DFT results

crystal; symmetry; system; theory; remark; result; measured
Y6PdCu5; Cmmm; -; r²SCAN; -; formation energy -0.35 eV atom⁻¹; -
RbCrCl3; C2/c; (100) surface, 12.0 Å film; r²SCAN; not the ground state; maximum atom-resolved spin moment 3.584 Bohr magnetons; -
MnPd10; C2/m; -; SevenNet-l3i5 (machine-learned potential); -; bulk modulus K 148 GPa; -
Zr4SnS8; R-3m; -; DFT-LDA; -; electronic DOS in a window of about ±0.4 eV centered on the Fermi energy 0.402 states/eV per atom; -
Y3Se2; P-3m1; chlorine substituting for selenium, substituted fraction x = 1/14; GGA-PBEsol; -; electronic DOS in a window of about ±0.4 eV centered on the Fermi energy 0.718 states/eV per atom; -
CoRuAg3Cu3; P2/m; -; MACE-MPA-0 (machine-learned potential); -; bulk modulus K 128 GPa; -
NaAg2Tl3S6; C2/m; -; PET-MAD-S 1.6 (machine-learned potential); -; "Voigt–Reuss–Hill shear modulus 13.95 GPa; E_VRH 38.57 GPa; highest Γ-point phonon frequency of the simulation cell 255.4 cm-1; ΔH_mix relative to AgTlS2 (R-3m) and NaTlS2 (R-3m) 6.652 meV atom⁻¹; Poisson's ratio (Voigt–Reuss–Hill average) 0.382; longitudinal wave velocity of the polycrystalline aggregate 3.283 km s⁻¹"; -
La3ScSn12; P4/mmm; neutral Sn vacancy (site 5 of 5), 32-atom cell, from the pure elements; GGA-PBEsol; -; defect formation energy 0.71 eV; -
(10-10) Rb2AuCl surface; R-3m; d_slab = 6.8 Å; GGA-PBEsol; -; theoretical band gap 1.17 eV; -
NaFeO6I; P312; -; r²SCAN; -; "orientationally averaged effective hole mass (harmonic average) 2.541 m₀; maximum atom-resolved spin moment 1.732 Bohr magnetons"; -
2H-MoS2; P63/mmc; copper substituting for molybdenum, dopant: Cu, 25%; DFT-LDA; doubtful; "total magnetic moment per cell 0.296 Bohr magnetons; maximum atom-resolved spin moment 0.113 Bohr magnetons"; -
Ru2NiAl2; I4mm; (110) surface, 4.2 Å film; PET-OMat-S (machine-learned potential); -; E_surf 1.90 J m-2; -
CoB2O4; C2/c; -; PBEsol+U; not the ground state; maximum atom-resolved spin moment 2.745 Bohr magnetons; -
NaCaIrH6; F-43m; neutral sodium vacancy, 72-atom simulation cell, with respect to the elemental phases; TM; doubtful: it includes the strain energy of another functional's geometry; defect formation energy 4.35 eV; -
FeCoSb4; P2/m; neutral iron-on-cobalt antisite defect, 24-atom simulation cell, with respect to the elemental phases; GGA-PBEsol; -; defect formation energy 0.42 eV; -
InGaNAs; R3m; -; r²SCAN; -; "lattice parameter along the a axis 3.737 angstrom; cell parameter along the c axis 37.86 angstrom; calculated density 5.951 g/cm³; mean NN distance 2.195 angstrom; minimum interatomic distance 1.956 angstrom"; -
CoPtGe2; P21/m; ruthenium substituting for cobalt, substituted fraction x = 1/8; r²SCAN; -; substitution energy -0.17 eV; -
La2Ir3PdAl4; P-4m2; Au substituting for Pd, 1 in 4; r²SCAN; -; "lattice parameter along the a axis 4.254 angstrom; cell parameter along the c axis 10.54 angstrom; average bond length at the dopant site (4 nearest neighbors) 2.541 angstrom; relative change in volume per atom 0.314 %"; -
RbMnP; P4/nmm; -; GGA-PBEsol; doubtful: the run may have ended in a false, metastable or unconverged electronic or spin state; "electronic DOS in a window of about ±0.4 eV centered on the Fermi energy 0.780 states/eV per atom; spin polarization near E_F -45.46 %; maximum atom-resolved spin moment 1.622 Bohr magnetons"; ordered moment 3.87 μB (powder, for Mn, 12.5 K, neutron diffraction)
SrI2; R-3m; -; DFT-LDA; -; atomic volume 42.0 Å^3/atom; SrI2 (Pbca): volume 41.45 Å³/atom (diffraction)
TaNb3As2P2; C2; Se substituting for P, 12.5% Se; r²SCAN; -; electronic DOS in a window of about ±0.4 eV centered on the Fermi energy 0.260 states/eV per atom; -
Tl2RuCl2Br4; C2/m; (001) surface, 11.6 Å film; PET-OMat-S (machine-learned potential); -; E_surf 0.04 J m-2; -
Li2HgSiSe4; I-42m; -; DFT-LDA; -; theoretical band gap 1.09 eV; -
In2SnMoO8; Cmmm; -; PET-MAD-S 1.6 (machine-learned potential); -; atomic volume 12.3 Å^3/atom; -
CaCr2B6; Immm; neutral boron vacancy (site 1 of 2), 27-atom host supercell; r²SCAN; -; electronic DOS in a window of about ±0.4 eV centered on the Fermi energy 0.385 states/eV per atom; -
(100) BaPd2SnSb surface; P4/nmm; d_slab = 4.7 Å; MS-PBEl; -; electronic DOS in a window of about ±0.2 eV centered on the Fermi energy 0.735 states/eV per atom; -
ScSb3Se4Te2; P1; neutral antimony vacancy (site 3 of 3), 30-atom host supercell; r2SCAN+D3(BJ); -; "average outward displacement of the defect's nearest neighbors -0.010 angstrom; largest host-atom relaxation distance 0.150 angstrom"; -
Sc8Fe2InGa5; I4/mmm; -; GGA-PBEsol; -; bulk modulus K 94 GPa; -
Ta2Rh2In; -; (001) film, about 8 Å thick (on the ordered crystal's own axes), with Mo for the outermost Ta; GGA-PBEsol; -; "mean NN distance 2.636 angstrom; out-of-plane distance between the outermost atoms 6.252 angstrom; nearest-neighbour distance from a substitution site to the rest of the slab 2.577 angstrom"; -
(11-20) AgMnSe2 surface; P-3m1; d_slab = 7.5 Å; HSE; doubtful: it includes the strain energy of another functional's geometry; E_surf 0.36 J m-2; -
ScAgSe2; P212121; (100) surface, 4.0 Å film; r²SCAN; -; E_surf 0.28 J m-2; -
(11-20) Ru2CoAg surface; P3m1; d_slab = 8.1 Å; r²SCAN; -; magnetic moment 0.66 μB per atom; -